Relaxed structures from a DFT study of Ni on Ge's site in GeTe (R3m)

They can include metastable forms and reference structures, such as a clean host or a free molecule. Learned potentials proposed many of the starting structures, and made any amorphous part.

A periodic cell (Ge24NiTe25, net moment 2 μB), relaxed in r2SCAN+rVV10:
50
Lattice="0 0 -10.8076 10.4285 6.0209 -3.6025 0 -12.0418 -3.6025" pbc="T T T"
Ge 8.267 -4.885 -14.529
Ge 10.373 -1.302 -14.536
Ni 2.301 -10.71 -14.156
Te 0.074 -9.668 -12.951
Te 6.245 -6.01 -12.984
Te 4.128 -2.379 -12.971
Te 8.33 -2.433 -12.997
Te 2.099 -5.949 -12.894
Te 6.206 1.174 -12.909
Te 8.34 4.816 -12.921
Ge 6.403 3.697 -11.058
Ge 2.079 -10.84 -10.887
Ge 10.275 -3.654 -10.931
Ge 4.246 -0.175 -10.869
Ge 8.301 -0.042 -10.888
Ge 10.335 3.58 -10.929
Ge 4.107 -7.304 -10.839
Ge 6.234 -3.688 -10.826
Ge 2.033 -3.583 -10.839
Te 0.009 -4.822 -9.357
Te 8.303 -4.842 -9.355
Te 8.349 2.392 -9.386
Te 10.406 6.007 -9.398
Te 2.079 -8.421 -9.3
Te 6.251 -8.432 -9.302
Te 4.156 -4.805 -9.31
Te 6.327 -1.226 -9.295
Te 2.092 -1.121 -9.349
Te 4.234 2.445 -9.24
Ge 2.043 -6.067 -7.297
Ge 4.062 -2.404 -7.332
Ge 8.26 4.766 -7.274
Ge 6.186 -6.069 -7.197
Ge 8.343 -2.467 -7.235
Ge 6.158 1.189 -7.237
Ge 10.35 1.222 -7.22
Te -0.001 -7.278 -5.766
Te 2.06 -3.614 -5.793
Te 6.255 -3.601 -5.752
Te 10.386 3.592 -5.752
Te 4.123 -7.252 -5.704
Te 4.175 -0.005 -5.698
Te 8.338 -0.016 -5.707
Ge 1.973 -8.275 -3.664
Ge 4.114 -4.831 -3.68
Ge 1.974 -1.316 -3.731
Ge 6.196 -1.221 -3.696
Ge 4.058 2.344 -3.657
Ge 8.261 2.368 -3.593
Te 1.947 1.123 -2.239

A periodic cell (Ge49NiTe50, charge -2), relaxed in r2SCAN+rVV10:
100
Lattice="10.4285 -6.0209 -7.205 0 12.0418 -7.205 10.4285 6.0209 7.205" pbc="T T T"
Ge 8.369 7.207 -10.851
Ge 10.43 3.618 -10.848
Ge 12.505 7.198 -10.822
Te 10.431 -1.212 -9.37
Te 8.362 2.422 -9.381
Te 12.519 2.415 -9.375
Te 6.283 6.025 -9.384
Te 4.173 9.631 -9.373
Te 8.361 9.623 -9.382
Te 16.703 9.637 -9.359
Te 10.428 6.004 -9.344
Te 14.612 6.013 -9.346
Te 12.526 9.631 -9.348
Ge 8.417 -2.443 -7.202
Ge 10.46 1.227 -7.192
Ge 14.602 1.236 -7.206
Ge 8.336 4.818 -7.224
Ge 12.529 4.828 -7.213
Ge 6.283 8.443 -7.2
Ge 10.44 8.425 -7.223
Ge 14.607 8.421 -7.214
Ge 2.089 8.514 -7.202
Ge 18.754 8.488 -7.164
Ge 8.359 12.02 -7.221
Ge 16.73 11.992 -7.168
Te 10.471 -3.666 -5.765
Te 8.363 0 -5.761
Te 6.259 3.615 -5.753
Te 14.611 3.638 -5.75
Te 4.18 7.244 -5.764
Te 10.448 10.821 -5.766
Te 14.595 10.826 -5.757
Te 2.053 10.907 -5.765
Te 12.533 0.07 -5.687
Te 10.434 3.634 -5.747
Te 8.358 7.22 -5.747
Te 12.524 7.232 -5.744
Te 16.682 7.215 -5.744
Te 6.315 10.816 -5.7
Te 18.796 10.852 -5.725
Ge 16.819 9.71 -3.763
Ge 10.463 -1.313 -3.731
Ge 4.114 9.689 -3.716
Ge 6.276 -1.21 -3.629
Ge 14.597 -1.205 -3.613
Ge 4.153 2.404 -3.63
Ge 8.359 2.391 -3.618
Ge 12.523 2.357 -3.625
Ge 16.728 2.385 -3.612
Ge 2.092 6.031 -3.625
Ge 6.249 6.043 -3.62
Ge 10.447 6.041 -3.581
Ge 14.615 6.047 -3.571
Ge 18.775 6.032 -3.62
Ge 12.543 9.646 -3.576
Ge 8.304 9.669 -3.624
Ge 6.26 13.24 -3.608
Ge 14.619 13.238 -3.626
Ge 10.431 13.294 -3.617
Te 2.026 1.169 -2.237
Te 6.258 1.204 -2.161
Te 10.441 1.169 -2.17
Te 4.173 4.813 -2.155
Te 8.343 4.819 -2.156
Te 6.237 8.453 -2.171
Te 10.427 15.659 -2.153
Te 14.615 1.201 -2.148
Te 18.78 1.192 -2.147
Te 12.529 4.828 -2.127
Te 16.713 4.812 -2.143
Te 10.439 8.449 -2.132
Te 14.634 8.453 -2.142
Te 8.352 12.054 -2.146
Te 12.527 12.069 -2.143
Ge 4.166 -0.055 -0.078
Ge 12.509 -0.022 -0.056
Ge 2.062 3.638 -0.07
Ge 10.436 3.592 -0.055
Ge 12.536 7.238 -0.095
Ge 6.252 3.602 -0.038
Ge 14.612 3.608 -0.013
Ge 8.341 7.231 -0.047
Ge 16.684 7.225 -0.028
Ge 6.26 10.837 -0.04
Ge 14.599 10.834 -0.026
Ge 10.441 10.852 -0.011
Ni 2.209 1.278 0.246
Te 8.348 2.399 1.433
Te 12.519 2.395 1.436
Te 6.265 6.023 1.439
Te 10.436 6.019 1.405
Te 14.604 6.025 1.435
Te 8.349 9.641 1.446
Te 12.524 9.641 1.44
Te 4.2 2.421 1.491
Te 16.714 2.399 1.451
Te 10.443 13.271 1.452
Ge 12.49 4.751 3.544
Ge 10.363 8.437 3.549
Ge 8.356 4.825 3.571

A periodic cell (Ge24NiTe25, net moment 2 μB), relaxed in HSE06:
50
Lattice="0 0 -10.8076 10.4285 6.0209 -3.6025 0 -12.0418 -3.6025" pbc="T T T"
Ge 8.331 -4.856 -14.465
Ge 10.397 -1.195 -14.449
Te 0.037 -9.721 -13.092
Te 8.454 4.876 -13.056
Te 2.108 -6.04 -12.967
Te 6.271 -6.019 -12.954
Te 8.356 -2.412 -12.958
Te 6.282 1.215 -12.963
Te 4.202 -2.407 -12.945
Ge 2.07 -3.601 -10.853
Ge 4.159 -0.015 -10.871
Ge 8.319 -0.005 -10.86
Ge 10.39 3.614 -10.864
Ge 4.154 -7.259 -10.844
Ge 6.246 -3.618 -10.822
Ge 10.412 -3.613 -10.845
Ge 6.25 3.602 -10.836
Te 2.025 -1.132 -9.494
Te 0.019 -4.821 -9.363
Te 6.259 -1.181 -9.362
Te 4.201 2.425 -9.351
Te 2.101 -8.435 -9.339
Te 4.186 -4.798 -9.343
Te 8.418 -4.842 -9.309
Te 8.356 2.413 -9.348
Ni 10.417 -6.022 -7.276
Ge 2.067 1.191 -7.255
Ge 8.332 4.806 -7.25
Ge 2.076 -6.024 -7.242
Ge 6.251 -6.037 -7.247
Ge 4.167 -2.449 -7.245
Ge 8.35 -2.437 -7.25
Ge 6.223 1.203 -7.24
Ge 10.424 1.193 -7.22
Te 4.196 -7.216 -5.759
Te 2.091 -3.602 -5.754
Te 6.267 -3.599 -5.76
Te 0.015 0.001 -5.756
Te 0.017 -7.204 -5.743
Te 4.176 0.01 -5.741
Te 8.373 -0.005 -5.742
Te 6.269 3.619 -5.741
Ge 2.067 -8.438 -3.669
Ge 4.155 -4.837 -3.654
Ge 4.149 2.39 -3.655
Ge 2.081 -1.225 -3.643
Ge 6.251 -1.215 -3.64
Ge 8.327 2.404 -3.647
Te 0.021 -2.337 -2.104
Te 2.036 1.169 -2.128

A periodic cell (Ge24NiTe25, charge -1, net moment 1 μB), relaxed in HSE06:
50
Lattice="0 0 -10.8076 10.4285 6.0209 -3.6025 0 -12.0418 -3.6025" pbc="T T T"
Te 10.38 -3.544 -16.534
Ge 8.282 -4.864 -14.509
Ge 10.366 -1.251 -14.525
Te 6.251 -6.025 -12.974
Te 4.138 -2.412 -12.983
Te 8.319 -2.422 -13.005
Te 6.231 1.191 -12.953
Te 2.1 -5.951 -12.907
Te 10.416 1.211 -12.945
Te 8.329 4.809 -12.933
Ge 6.404 3.698 -11.062
Ge 4.129 -7.304 -10.887
Ge 10.333 -3.64 -10.883
Ge 8.317 -0.008 -10.864
Ge 10.358 3.584 -10.906
Ge 6.268 -3.682 -10.833
Ge 2.042 -3.644 -10.844
Ge 4.21 -0.173 -10.82
Ni 2.004 1.158 -10.355
Te 2.071 -8.427 -9.366
Te 4.168 -4.856 -9.359
Te 8.326 -4.826 -9.361
Te 10.409 -1.23 -9.381
Te 4.183 2.416 -9.386
Te 8.335 2.407 -9.372
Te 10.414 6.014 -9.388
Te 2.121 -1.28 -9.331
Te 6.324 -1.226 -9.305
Ge 2.038 -6.039 -7.272
Ge 4.099 -2.438 -7.321
Ge 6.168 1.206 -7.283
Ge 8.308 4.796 -7.273
Ge 6.212 -6.08 -7.205
Ge 8.295 -2.431 -7.242
Ge 2.084 1.203 -7.228
Ge 10.373 1.248 -7.231
Te 2.062 -3.626 -5.8
Te 4.165 -0.012 -5.763
Te 8.306 0.019 -5.757
Te 10.411 3.603 -5.759
Te 4.146 -7.24 -5.748
Te 6.256 -3.625 -5.74
Te 6.258 3.613 -5.746
Ge 4.152 -4.836 -3.659
Ge 2.014 -1.273 -3.678
Ge 6.218 -1.236 -3.669
Ge 4.108 2.372 -3.654
Ge 1.957 -8.309 -3.613
Ge 8.268 2.398 -3.603
Te 2.004 1.158 -2.212

A periodic cell (Ge24NiTe25, charge -2), relaxed in HSE06 with forces of up to 0.13 eV/Å left:
50
Lattice="0 0 -10.8076 10.4285 6.0209 -3.6025 0 -12.0418 -3.6025" pbc="T T T"
Ge 10.373 -1.317 -14.556
Ge 8.281 -4.885 -14.521
Te 6.252 -6.018 -12.973
Te 4.131 -2.406 -12.991
Te 8.332 -2.437 -12.984
Te 10.42 1.196 -12.96
Te 0.018 -9.618 -12.931
Te 4.249 -9.584 -12.867
Te 2.114 -5.964 -12.887
Te 6.233 1.188 -12.941
Te 8.311 4.799 -12.911
Ge 2.086 -10.835 -10.998
Ge 6.4 3.693 -11.049
Ge 4.111 -7.29 -10.854
Ge 10.317 -3.664 -10.892
Ge 2.019 -3.64 -10.86
Ge 4.142 -0.072 -10.871
Ge 8.303 -0.043 -10.876
Ge 10.335 3.59 -10.917
Ge 6.251 -3.652 -10.828
Ni 2.263 1.307 -10.317
Te 8.298 -4.816 -9.374
Te 10.408 -1.239 -9.389
Te 8.342 2.402 -9.367
Te 10.4 6.003 -9.388
Te 2.082 -8.426 -9.332
Te 6.259 -8.424 -9.321
Te 4.172 -4.821 -9.335
Te 2.104 -1.194 -9.328
Te 6.323 -1.207 -9.284
Ge 4.049 -2.403 -7.354
Ge 2.021 -6.059 -7.302
Ge 8.287 -2.457 -7.258
Ge 8.296 4.789 -7.302
Ge 6.188 -6.085 -7.216
Ge 6.17 1.186 -7.249
Ge 10.396 1.22 -7.226
Te 2.055 -3.602 -5.78
Te 6.246 -3.614 -5.752
Te 10.407 3.575 -5.772
Te 4.144 -7.239 -5.736
Te 4.17 -0.006 -5.734
Te 8.344 0 -5.734
Ge 2.006 -8.415 -3.667
Ge 4.113 -4.829 -3.669
Ge 1.988 -1.274 -3.689
Ge 6.189 -1.239 -3.702
Ge 4.059 2.341 -3.635
Ge 8.25 2.38 -3.616
Te 1.995 1.151 -2.14

A periodic cell (Ge24NiTe25, charge +2), relaxed in HSE06 with forces of up to 0.13 eV/Å left:
50
Lattice="0 0 -10.8076 10.4285 6.0209 -3.6025 0 -12.0418 -3.6025" pbc="T T T"
Ge 8.363 -4.833 -14.443
Ge 6.277 -1.237 -14.422
Ge 10.376 -1.189 -14.44
Te 0.006 -9.915 -13.206
Te 8.453 4.877 -13.056
Te 2.106 -6.065 -12.978
Te 6.311 1.226 -12.991
Te 4.224 -9.601 -12.939
Te 6.308 -5.997 -12.933
Te 4.249 -2.421 -12.903
Te 8.385 -2.392 -12.921
Ge 2.005 -3.62 -10.869
Ge 6.12 -3.569 -10.884
Ge 4.112 -0.007 -10.861
Ge 8.281 0.004 -10.876
Ge 4.148 -7.276 -10.842
Ge 10.39 -3.662 -10.807
Ge 6.295 3.63 -10.784
Ge 10.422 3.634 -10.841
Te 1.844 -1.068 -9.603
Te 0.002 -4.825 -9.365
Te 6.232 -1.168 -9.374
Te 2.136 -8.432 -9.329
Te 4.19 -4.772 -9.347
Te 8.391 2.438 -9.325
Te 8.583 -4.947 -9.161
Ge 6.247 -6.028 -7.277
Ge 8.302 -2.486 -7.268
Ge 10.405 1.074 -7.272
Ge 8.301 4.787 -7.279
Ge 2.071 -5.988 -7.214
Ge 4.162 -2.471 -7.235
Ge 2.081 1.202 -7.228
Ge 6.204 1.207 -7.237
Te 4.22 -7.198 -5.782
Te 6.257 -3.614 -5.761
Te 6.295 3.634 -5.76
Te 0.027 -7.149 -5.7
Te 2.119 -3.583 -5.717
Te 0.05 0.023 -5.708
Te 4.191 0.041 -5.732
Te 8.398 -0.009 -5.744
Ni 10.316 5.954 -3.831
Ge 2.053 -8.48 -3.659
Ge 4.144 -4.874 -3.673
Ge 4.141 2.384 -3.747
Ge 8.333 2.396 -3.678
Ge 2.025 -1.215 -3.61
Te 2.129 1.225 -2.225
Te 0.012 -2.149 -1.963

A periodic cell (Ge24NiTe25, charge +2, net moment 2 μB), relaxed in HSE06 with forces of up to 0.16 eV/Å left:
50
Lattice="0 0 -10.8076 10.4285 6.0209 -3.6025 0 -12.0418 -3.6025" pbc="T T T"
Ge 8.325 -4.831 -14.458
Ge 10.403 -1.18 -14.5
Te 0.026 -9.715 -13.061
Te 8.461 4.883 -13.059
Te 8.364 -2.368 -12.993
Te 6.285 1.253 -12.986
Te 2.111 -6.038 -12.935
Te 6.289 -6.008 -12.921
Te 4.212 -2.413 -12.938
Ge 4.166 -7.258 -10.887
Ge 2.08 -3.597 -10.852
Ge 10.41 3.598 -10.855
Ge 10.362 -3.657 -10.83
Ge 6.237 -3.647 -10.825
Ge 4.142 -0.044 -10.826
Ge 8.299 -0.02 -10.817
Ge 6.229 3.593 -10.806
Te 2.026 -1.143 -9.461
Te 2.112 -8.422 -9.415
Te 0.042 -4.791 -9.376
Te 4.199 -4.804 -9.374
Te 8.426 -4.843 -9.277
Te 6.257 -1.179 -9.332
Te 4.198 2.421 -9.342
Te 8.374 2.423 -9.319
Ge 6.266 -6.042 -7.259
Ni 10.386 -6.042 -7.308
Ge 4.183 -2.447 -7.294
Ge 2.051 1.181 -7.291
Ge 6.229 1.213 -7.285
Ge 2.048 -6.054 -7.234
Ge 8.355 -2.425 -7.248
Ge 10.391 1.203 -7.221
Ge 8.321 4.802 -7.24
Te 4.23 -7.229 -5.782
Te 2.134 -3.62 -5.788
Te 6.302 -3.594 -5.773
Te 0.043 0.019 -5.753
Te 4.194 0.014 -5.813
Te 8.369 0.013 -5.77
Te 6.29 3.629 -5.763
Te 0.019 -7.196 -5.736
Ge 8.33 2.424 -3.656
Ge 2.035 -8.436 -3.619
Ge 4.135 -4.849 -3.611
Ge 2.016 -1.243 -3.626
Ge 6.213 -1.224 -3.63
Ge 4.089 2.358 -3.647
Te 0.021 -2.332 -2.076
Te 2.008 1.157 -2.124

A periodic cell (Ge24NiTe25, net moment 2 μB), relaxed in DD-RSH-CAM:
50
Lattice="0 0 -10.8076 10.4285 6.0209 -3.6025 0 -12.0418 -3.6025" pbc="T T T"
Ge 8.318 -4.862 -14.479
Ge 10.398 -1.189 -14.472
Te 0.038 -9.67 -13.035
Te 2.113 -6.028 -12.954
Te 8.417 4.857 -13.011
Te 6.268 -6.02 -12.937
Te 4.199 -2.407 -12.936
Te 8.361 -2.416 -12.949
Te 6.273 1.212 -12.947
Ge 4.157 -7.259 -10.862
Ge 2.076 -3.597 -10.862
Ge 6.234 -3.612 -10.855
Ge 10.414 -3.614 -10.874
Ge 4.163 -0.022 -10.879
Ge 8.323 -0.008 -10.878
Ge 6.244 3.602 -10.855
Ge 10.381 3.609 -10.876
Te 2.076 -1.157 -9.433
Te 6.266 -1.182 -9.351
Te 2.099 -8.43 -9.327
Te 0.025 -4.812 -9.341
Te 4.186 -4.803 -9.332
Te 8.403 -4.828 -9.312
Te 4.198 2.42 -9.332
Te 8.351 2.411 -9.336
Ge 2.076 -6.027 -7.259
Ge 6.24 -6.043 -7.252
Ge 4.172 -2.447 -7.267
Ge 8.354 -2.428 -7.259
Ge 2.071 1.191 -7.262
Ge 6.224 1.203 -7.261
Ge 10.42 1.179 -7.253
Ge 8.332 4.807 -7.276
Te 0.019 -7.209 -5.731
Te 4.188 -7.22 -5.742
Te 2.092 -3.601 -5.743
Te 6.277 -3.599 -5.74
Te 0.011 0.003 -5.74
Te 4.183 0.007 -5.724
Te 8.365 0.002 -5.729
Te 6.271 3.616 -5.725
Ge 2.067 -8.43 -3.672
Ge 4.159 -4.836 -3.673
Ge 2.079 -1.221 -3.669
Ge 6.252 -1.216 -3.655
Ge 4.157 2.397 -3.686
Ge 8.319 2.4 -3.648
Te 0.023 -2.36 -2.111
Te 2.039 1.174 -2.121
Ni 0 -0.001 -0.087

A periodic cell (Ge24NiTe25, charge -2), relaxed in DD-RSH-CAM with forces of up to 0.13 eV/Å left:
50
Lattice="0 0 -10.8076 10.4285 6.0209 -3.6025 0 -12.0418 -3.6025" pbc="T T T"
Te 8.309 -7.236 -16.483
Te 10.344 -3.593 -16.406
Ge 6.363 -8.34 -14.654
Ge 8.342 -4.843 -14.574
Ge 10.383 -1.287 -14.634
Ni 1.937 -10.814 -13.989
Te 4.136 -2.421 -12.96
Te 2.066 -6.038 -12.901
Te 6.223 -6.037 -12.914
Te 8.3 -2.452 -12.934
Te 6.229 1.178 -12.909
Te 10.423 1.206 -12.922
Ge 4.146 -7.274 -10.91
Ge 8.302 -7.228 -10.89
Ge 6.339 -3.665 -10.939
Ge 10.323 -3.642 -10.921
Ge 8.302 -0.002 -10.888
Ge 10.325 3.58 -10.941
Ge 2.069 -10.823 -10.832
Ge 2.043 -3.604 -10.834
Ge 4.204 -0.061 -10.842
Te 2.051 -8.433 -9.296
Te 4.167 -4.843 -9.297
Te 8.279 -4.845 -9.305
Te 2.113 -1.257 -9.285
Te 6.31 -1.225 -9.305
Te 4.166 2.392 -9.286
Te 8.316 2.391 -9.342
Te 10.379 5.991 -9.326
Ge 2.112 -5.997 -7.37
Ge 4.07 -9.666 -7.301
Ge 6.228 -6.036 -7.31
Ge 4.12 -2.448 -7.328
Ge 8.389 -2.435 -7.263
Ge 6.154 1.204 -7.32
Ge 10.38 1.222 -7.247
Te 2.067 -3.634 -5.783
Te 0.004 -7.273 -5.743
Te 4.122 -7.248 -5.695
Te 6.256 -3.649 -5.71
Te 4.171 -0.016 -5.714
Te 8.334 -0.003 -5.717
Te 6.246 3.606 -5.702
Te 10.412 3.578 -5.747
Ge 2.079 -8.2 -3.852
Ge 4.179 -4.825 -3.697
Ge 2.007 -1.29 -3.72
Ge 6.235 -1.268 -3.667
Ge 8.264 2.388 -3.615
Te 1.98 1.136 -2.22

A periodic cell (Ge24NiTe25, charge +2), relaxed in DD-RSH-CAM with forces of up to 0.11 eV/Å left:
50
Lattice="0 0 -10.8076 10.4285 6.0209 -3.6025 0 -12.0418 -3.6025" pbc="T T T"
Ge 8.317 -4.836 -14.478
Ge 10.382 -1.176 -14.522
Te 0.029 -9.684 -13.034
Te 8.356 -2.358 -12.984
Te 6.283 1.239 -12.979
Te 8.47 4.87 -13.027
Te 4.205 -9.609 -12.93
Te 2.132 -6.023 -12.921
Te 6.301 -6.014 -12.916
Te 4.221 -2.415 -12.914
Ge 2.037 -10.839 -10.902
Ge 4.164 -7.265 -10.903
Ge 2.068 -3.594 -10.87
Ge 10.403 3.607 -10.869
Ge 10.363 -3.669 -10.845
Ge 6.2 -3.646 -10.85
Ge 4.132 -0.045 -10.833
Ge 8.298 -0.028 -10.843
Ge 6.245 3.603 -10.835
Te 2.115 -8.399 -9.385
Te 0.051 -4.79 -9.351
Te 4.192 -4.802 -9.355
Te 2.046 -1.151 -9.422
Te 6.258 -1.178 -9.324
Te 8.389 2.427 -9.292
Te 8.44 -4.844 -9.244
Ge 6.253 -6.055 -7.267
Ge 4.172 -2.454 -7.292
Ge 8.341 -2.423 -7.263
Ge 6.219 1.219 -7.301
Ge 10.4 1.185 -7.267
Ge 8.317 4.794 -7.263
Ge 2.054 -6.055 -7.243
Te 6.314 -3.602 -5.75
Te 4.189 0.034 -5.794
Te 8.376 0.033 -5.758
Te 2.007 -10.875 -5.709
Te 0.024 -7.202 -5.728
Te 4.233 -7.238 -5.747
Te 2.131 -3.612 -5.742
Te 0.041 0.022 -5.728
Te 6.295 3.626 -5.738
Ge 4.137 -4.852 -3.655
Ge 2.014 -1.248 -3.652
Ge 4.084 2.346 -3.685
Ge 8.321 2.405 -3.661
Ni 10.408 6 -3.746
Ge 2.034 -8.425 -3.641
Ge 6.197 -1.232 -3.649
Te 0.032 -2.362 -2.087

A periodic cell (Ge24NiTe25, charge +2, net moment 2 μB), relaxed in DD-RSH-CAM with forces of up to 0.11 eV/Å left:
50
Lattice="0 0 -10.8076 10.4285 6.0209 -3.6025 0 -12.0418 -3.6025" pbc="T T T"
Ge 8.323 -4.834 -14.478
Ge 10.384 -1.162 -14.5
Te 0.036 -9.637 -13.012
Te 8.364 -2.365 -12.978
Te 6.288 1.243 -12.972
Te 8.417 4.848 -12.999
Te 2.122 -6.033 -12.924
Te 6.302 -6.007 -12.913
Te 4.205 -2.404 -12.929
Ge 2.041 -10.851 -10.898
Ge 4.155 -7.264 -10.897
Ge 10.362 -3.669 -10.851
Ge 2.071 -3.607 -10.866
Ge 6.194 -3.628 -10.873
Ge 10.405 3.606 -10.868
Ge 4.151 -0.046 -10.841
Ge 8.298 -0.03 -10.845
Ge 6.228 3.597 -10.822
Te 2.107 -8.411 -9.386
Te 4.208 -4.805 -9.351
Te 2.085 -1.165 -9.415
Te 0.043 -4.785 -9.342
Te 8.406 -4.83 -9.284
Te 6.267 -1.181 -9.319
Te 4.203 2.427 -9.324
Te 8.382 2.421 -9.3
Ge 2.052 -6.056 -7.251
Ge 6.253 -6.048 -7.268
Ni 10.405 -6.02 -7.318
Ge 4.186 -2.459 -7.285
Ge 8.339 -2.432 -7.267
Ge 6.213 1.216 -7.296
Ge 10.392 1.171 -7.272
Ge 8.32 4.794 -7.268
Te 4.191 0.022 -5.784
Te 8.37 0.019 -5.76
Te 0.024 -7.208 -5.728
Te 4.231 -7.229 -5.75
Te 2.136 -3.615 -5.748
Te 6.308 -3.601 -5.741
Te 0.041 0.023 -5.735
Te 6.296 3.631 -5.743
Ge 2.013 -1.245 -3.666
Ge 4.105 2.364 -3.689
Ge 8.323 2.404 -3.671
Ge 2.041 -8.427 -3.647
Ge 4.131 -4.851 -3.645
Ge 6.207 -1.228 -3.649
Te 0.037 -2.369 -2.097
Te 2.03 1.168 -2.125

A periodic cell (Ge24NiTe25, charge -1, net moment 1 μB), relaxed in DD-RSH-CAM with forces of up to 0.14 eV/Å left:
50
Lattice="0 0 -10.8076 10.4285 6.0209 -3.6025 0 -12.0418 -3.6025" pbc="T T T"
Te 10.383 -3.511 -16.459
Ge 8.286 -4.878 -14.516
Ge 10.376 -1.234 -14.51
Ni 1.832 -10.983 -14.022
Te 4.144 -2.408 -12.972
Te 8.319 -2.417 -12.973
Te 2.096 -5.966 -12.905
Te 6.247 -6.034 -12.941
Te 6.236 1.196 -12.934
Te 8.342 4.817 -12.9
Ge 6.382 3.685 -11.061
Ge 4.131 -7.289 -10.892
Ge 6.274 -3.68 -10.858
Ge 2.042 -3.627 -10.863
Ge 10.321 -3.628 -10.938
Ge 4.205 -0.148 -10.855
Ge 8.308 -0.008 -10.885
Ge 10.347 3.593 -10.913
Te 10.413 -1.227 -9.369
Te 4.139 2.391 -9.358
Te 10.413 6.013 -9.36
Te 2.08 -8.417 -9.323
Te 4.176 -4.853 -9.338
Te 0 -4.792 -9.315
Te 8.329 -4.817 -9.349
Te 2.15 -1.293 -9.255
Te 6.31 -1.221 -9.302
Te 8.326 2.407 -9.339
Ge 2.041 -6.043 -7.299
Ge 4.12 -2.438 -7.306
Ge 8.308 -2.439 -7.261
Ge 2.084 1.204 -7.263
Ge 6.182 1.202 -7.29
Ge 10.379 1.253 -7.256
Ge 8.313 4.799 -7.291
Ge 6.211 -6.071 -7.227
Te 2.066 -3.627 -5.768
Te 4.153 -7.239 -5.729
Te 6.278 -3.624 -5.713
Te 4.178 -0.01 -5.721
Te 8.313 0.023 -5.735
Te 6.269 3.62 -5.722
Te 10.421 3.601 -5.748
Ge 4.147 -4.843 -3.679
Ge 2.019 -1.289 -3.733
Ge 6.216 -1.232 -3.697
Ge 4.132 2.386 -3.715
Ge 1.974 -8.326 -3.65
Ge 8.276 2.394 -3.625
Te 2.01 1.161 -2.294

A periodic cell (Ge24NiTe25, charge -2), relaxed in DD-RSH-CAM with forces of up to 0.15 eV/Å left:
50
Lattice="0 0 -10.8076 10.4285 6.0209 -3.6025 0 -12.0418 -3.6025" pbc="T T T"
Ge 6.405 -8.342 -14.673
Ge 10.374 -1.31 -14.572
Ge 8.272 -4.885 -14.522
Te 6.244 -6.023 -12.951
Te 10.403 -6.033 -12.983
Te 4.124 -2.396 -12.975
Te 8.331 -2.431 -12.976
Te 0.006 -9.632 -12.918
Te 2.119 -5.964 -12.878
Te 6.231 1.181 -12.928
Te 10.425 1.205 -12.939
Te 8.354 4.824 -12.923
Ge 4.114 -7.287 -10.862
Ge 10.318 -3.659 -10.924
Ge 2.017 -3.642 -10.877
Ge 4.135 -0.068 -10.878
Ge 8.312 -0.041 -10.883
Ge 10.337 3.587 -10.919
Ge 6.26 -3.654 -10.841
Ni 2.238 1.292 -10.332
Te 10.417 -1.251 -9.372
Te 8.334 2.401 -9.352
Te 2.077 -8.423 -9.324
Te 4.164 -4.816 -9.323
Te 8.323 -4.829 -9.345
Te 2.091 -1.199 -9.317
Te 6.318 -1.202 -9.276
Te 4.238 2.446 -9.251
Ge 4.052 -2.399 -7.366
Ge 2.084 1.202 -7.389
Ge 4.054 -9.699 -7.253
Ge 2.02 -6.062 -7.318
Ge 8.282 -2.45 -7.276
Ge 6.176 1.184 -7.262
Ge 8.297 4.79 -7.324
Ge 6.184 -6.086 -7.228
Ge 10.392 1.227 -7.239
Te 2.061 -3.614 -5.77
Te 4.137 -7.235 -5.722
Te 6.255 -3.616 -5.737
Te 4.175 -0.007 -5.719
Te 8.337 -0.003 -5.721
Te 6.27 3.618 -5.709
Te 10.408 3.602 -5.744
Ge 2.01 -8.425 -3.671
Ge 4.124 -4.824 -3.678
Ge 1.991 -1.276 -3.72
Ge 6.19 -1.242 -3.715
Ge 8.253 2.376 -3.626
Te 1.967 1.137 -2.134

A periodic cell (Ge24NiTe25, charge -2), relaxed in DD-RSH-CAM with forces of up to 0.14 eV/Å left:
50
Lattice="0 0 -10.8076 10.4285 6.0209 -3.6025 0 -12.0418 -3.6025" pbc="T T T"
Te 10.395 -3.561 -16.489
Ge 8.263 -4.888 -14.543
Ge 10.368 -1.231 -14.533
Te 8.314 -2.413 -12.986
Te 4.154 -9.628 -12.887
Te 2.094 -5.963 -12.906
Te 6.228 -6.035 -12.946
Te 10.378 -6.047 -12.93
Te 4.13 -2.378 -12.947
Te 6.213 1.171 -12.9
Te 10.397 1.222 -12.914
Te 8.317 4.795 -12.881
Ge 4.365 -0.124 -11.055
Ge 6.389 3.661 -11.053
Ge 10.407 3.623 -10.97
Ge 4.119 -7.315 -10.923
Ge 2.086 -3.561 -10.866
Ge 10.316 -3.639 -10.926
Ge 8.34 0.01 -10.903
Ge 6.25 -3.663 -10.85
Ni 2.032 1.068 -10.386
Te 10.4 -1.229 -9.358
Te 2.071 -8.42 -9.316
Te 4.163 -4.822 -9.319
Te 8.306 -4.814 -9.348
Te 6.233 -1.211 -9.3
Te 8.313 2.389 -9.313
Te 2.062 -1.285 -9.203
Ge 4.076 -2.405 -7.43
Ge 2.021 -6.008 -7.272
Ge 6.2 1.207 -7.307
Ge 10.423 1.3 -7.335
Ge 8.318 4.78 -7.287
Ge 6.2 -6.078 -7.216
Ge 8.328 -2.45 -7.234
Ge 2.091 1.183 -7.229
Te 1.973 -10.896 -5.821
Te 4.133 -7.234 -5.704
Te 2.028 -3.627 -5.73
Te 6.256 -3.617 -5.717
Te 4.152 -0.027 -5.694
Te 8.316 0.01 -5.695
Te 6.245 3.606 -5.702
Te 10.372 3.573 -5.703
Ge 6.29 -1.195 -3.767
Ge 4.149 -4.849 -3.682
Ge 2.007 -1.281 -3.717
Ge 4.09 2.338 -3.697
Ge 8.314 2.39 -3.705
Ge 2.046 -8.368 -3.637
